Calculated properties

Within GGA-PBE, C15 TaCo2 (Fd-3m) (+1.2% uniaxial strain along [001]) is found to have an average volume per atom of 12.8 Å³/atom. In the lab, unstrained TaCo2 (Fd-3m) shows a volume of 12.59 Å³/atom (diffraction).
Within DFT-LDA, La₂LuAlO₆ (R3̄) is found to have a lattice constant a of 5.639 angstrom, a lattice parameter c of 13.38 angstrom, a theoretical density of 7.788 g cm⁻³ and a nearest-neighbor distance averaged over all atoms of 2.021 angstrom.
Within rev-vdW-DF2, HfMoS₄ (P6̄m2) is found to have a compression modulus of 56 GPa.
CuAu-ordered GaAlN2 (P-4m2) (+1.5% uniaxial strain along [001]) was studied in GGA-PBE, where its static k value equals 9.7.
AlYO₃ (P3m1) was studied in DFT-LDA, where its theoretical smallest direct gap equals 3.264 eV.
disilver sulfide (Cmcm) (-1% biaxial strain in the (001) plane) was studied in RPBE, where its E_strained − E_unstrained equals 0.735 meV per atom and its average in-plane stress (tensile positive) equals -0.721 GPa.
SnGe₃Te₄ (Cm) was studied in GGA-PBEsol, where its E_form equals -0.14 eV per atom.
Within rev-vdW-DF2, ZnGe₂SnTe₅ (P3m1) is found to have an average volume per atom of 27.8 Å³/atom.
Pb₃SnTe₄ (P4/mmm) was studied in PET-OMAD-S (machine-learned potential), where its average volume per atom equals 32.9 Å³/atom.
Within PET-OMat-S+D3(BJ) (machine-learned potential), YSc2N3 (P-3m1) (-2% uniaxial strain along [0001]) (remark: without LO-TO splitting) is found to have a highest-frequency Γ mode without LO–TO splitting of 628 cm^-1.
layered perovskite dipotassium nickel tetrafluoride was studied in GGA-PBEsol, where its magnetic moment equals 0.29 μB/atom.
Within MACE-MPA-0 (machine-learned potential), Zr₃CN₂ (C2/m) (remark: without LO-TO splitting) is found to have a highest-frequency Γ mode without LO–TO splitting of 538 cm^-1.
Within DFT-LDA, FeNbSe₄ (Cm) (-1% biaxial strain in the (100) plane) (remark: doubtful: it includes the strain energy of another functional's geometry) is found to have an E_strained − E_unstrained of 0.866 meV per atom.
Within DFT-LDA, gamma-TiCu (P4/nmm) is found to have an average volume per atom of 13.3 Å³/atom. Experimentally, it has a volume of 14.22 Å³/atom (diffraction).
TiWAl₄ (Amm2) (+1% uniaxial strain along [001]) was studied in EAM (force field), where its E_strained − E_unstrained equals 0.186 meV per atom and its stress along the uniaxial loading direction (positive for tension) equals 0.372 GPa.
Within DFT-LDA, Rb₂CdSe₂O₆ (R3̄m) is found to have a minimum optical phonon frequency ω_min at the Γ point (imaginary modes negative) of 47.57 cm^-1, an ε_∞ (isotropic average) of 3.380, a mean long-wavelength refractive index of 1.839 and a signed birefringence (n_ε − n_ω) of -0.184.